Q: What does PBE give for rock-salt SnSe?
A: The atomic volume is 28.6 Å³/atom.
Experiment gives it a volume of 27.27 Å³/atom (diffraction).

Q: What does r2SCAN give for Ag2CuSn in P-6m2 (at 4 GPa)?
A: The atomic volume is 17.3 Å³/atom.

Q: What does PBEsol give for orthorhombic Ba2TiPbO6 in Amm2?
A: The atomic volume is 14.4 Å³/atom.

Q: What does PBE give for cubic HfNF in F-43m (-2.4% uniaxial strain along [111])?
A: The atomic volume is 11.6 Å³/atom.

Q: What does PBEsol give for Ge2Au2Te5 in P-3m1 (P-3m1 order with 29% unlike pairs)?
A: The atomic volume is 24.8 Å³/atom.

Task: estimate the PBEsol result for monoclinic TaW7 in P2/m.
Answer: atomic volume 15.9 Å³/atom

Task: estimate the LDA result for MnS in R-3m.
Answer: atomic volume 15.3 Å³/atom
Experimentally, MnS (F-43m) has a volume of 21.95 Å³/atom (diffraction).

Q: What does PBE+D3(BJ) give for trigonal ordered PtS0.25Se0.75Te in P3m1 (-1% uniaxial strain along [0001])?
A: The atomic volume is 21.2 Å³/atom.

Task: estimate the MACE-MPA-0 (machine-learned potential) result for tetragonal RhAl4 in I4/m.
Answer: atomic volume 14.9 Å³/atom

Q: What does MACE-MPA-0 (machine-learned potential) give for cubic ordered Sn0.25Si0.75C in P-43m (+1.6% uniaxial strain along [111])?
A: The atomic volume is 11.9 Å³/atom.

Q: What does r2SCAN give for orthorhombic OsRh3B8 in Amm2?
A: The atomic volume is 9.2 Å³/atom.

Q: What does LDA give for orthorhombic ordered PbZr0.5Ti0.5O3 in Pmm2 (+0.5% biaxial strain in the (010) plane)?
A: The atomic volume is 13.3 Å³/atom.

Task: estimate the PBE+D3(BJ) result for monoclinic InSe in C2/m.
Answer: atomic volume 25.7 Å³/atom

Q: What does SevenNet-l3i5+D3(BJ) (machine-learned potential) give for monoclinic ordered Hf0.5Zr0.5O2 in P2/c?
A: The atomic volume is 14.3 Å³/atom.

Q: What does r2SCAN give for cubic PtNiSi in F-43m (at 20 GPa)?
A: The atomic volume is 13.2 Å³/atom.

Q: What does r2SCAN give for trigonal TiNb5CN5 in P3m1 (at 8 GPa)?
A: The atomic volume is 10.4 Å³/atom.

Q: What does r2SCAN give for orthorhombic HfNb2Si6 in C222?
A: The atomic volume is 15.0 Å³/atom.

Q: What does PET-MAD-S 1.6 (machine-learned potential) give for delafossite AgInO2 in R-3m (-0.5% biaxial strain in the (0001) plane)?
A: The atomic volume is 14.6 Å³/atom.
In the lab, unstrained AgInO2 (R-3m) shows a volume of 14.63 Å³/atom (diffraction).

Task: estimate the PBEsol result for orthorhombic HfTiN in Cmmm (-0.5% uniaxial strain along [100]).
Answer: atomic volume 13.5 Å³/atom

Task: estimate the PET-OMAD-S (machine-learned potential) result for monoclinic ordered Zn0.5Cd0.5O in Cm (+2% biaxial strain in the (010) plane).
Answer: atomic volume 14.0 Å³/atom

Task: estimate the PET-OMat-S (machine-learned potential) result for hexagonal PdFe2Co in P-6m2.
Answer: atomic volume 12.6 Å³/atom

Task: estimate the LDA result for SC16 GaAs.
Answer: atomic volume 20.4 Å³/atom
As measured, GaAs (F-43m) has a volume of 22.59 Å³/atom (diffraction).

Q: What does PET-OMat-S (machine-learned potential) give for tetragonal ordered Ta1.5Nb0.5S5 in P4mm?
A: The atomic volume is 34.6 Å³/atom.

Q: What does LDA give for trigonal Se in P3221?
A: The atomic volume is 23.1 Å³/atom.
In experiments on it, the volume is 27.26 Å³/atom (diffraction).